compound  space group  method  remark  result  observed
R-3c AlF3(11-20) on P21/c La2SiO5(100)  -  r2SCAN+rVV10 with HSE06 band edges  -  valence offset (film less substrate) -4.82 eV; conduction offset (film less substrate) -0.319 eV  -
fcc Co(100) contact to Ba2MgWO6(100)  -  r2SCAN+rVV10 with HSE06 band edges  this method failed a lab check: a barrier's change between two metals on one substrate  electron barrier 1.02 eV; hole barrier 3.27 eV  -
Sr2YNbO6  P21/c  an optimally tuned hybrid with spin-orbit coupling  -  calculated band gap 5.57 eV  band gap 3.9 eV (powder, diffuse reflectance)
Im-3m Cs(110) on C2/c SnNb2O6(100)  -  r2SCAN+rVV10  -  shortest distance across 2.76 Å; interface dipole -1.27 eV  -
BaS(100) with a cubic ZnS(110) overlayer  -  r2SCAN+rVV10  -  work of separation 0.402 J/m²; shortest distance across 2.36 Å; interface dipole 1.59 eV  -
Pm-3m HoTl(100) on Fm-3m NaCl(100)  -  r2SCAN+rVV10 with HSE06 band edges  this method failed a lab check: a barrier's change between two metals on one substrate; 4f levels left out  electron barrier 0.979 eV; hole barrier 5.71 eV  -
Al2O3/W3Ir interface  -  r²SCAN  a learned potential made the glass  work function of the parted electrode 4.51 eV; unrelaxed work of separation 2.55 J/m²  -
ZnAs(100) with a CoPt(001) overlayer  -  r2SCAN+rVV10  this method failed a lab check: work of separation  work of separation 2.40 J/m²  -
BaWO4(101) with a BeSe(110) overlayer, fit 3  -  r2SCAN+rVV10  -  work of separation 0.710 J/m²; shortest distance across 1.59 Å; interface dipole 2.34 eV  -
BL CdAlCl4  -  r2SCAN+rVV10  this method failed a lab check: normal stiffness  normal stiffness 36.8 GPa/nm  -
cubic ZnS(110) on top of Bi2GeTe4(0001)  -  r2SCAN+rVV10 with HSE06 band edges  -  valence offset (film less substrate) -1.34 eV; conduction offset (film less substrate) 1.72 eV  -
W(110)–monolayer MoSSe (S side down) interface  -  r2SCAN+rVV10 with HSE06 band edges  the sheet didn't stay whole; this method failed a lab check: a barrier's change between two contacts, against spectra  electron barrier 0.818 eV; hole barrier 1.13 eV  -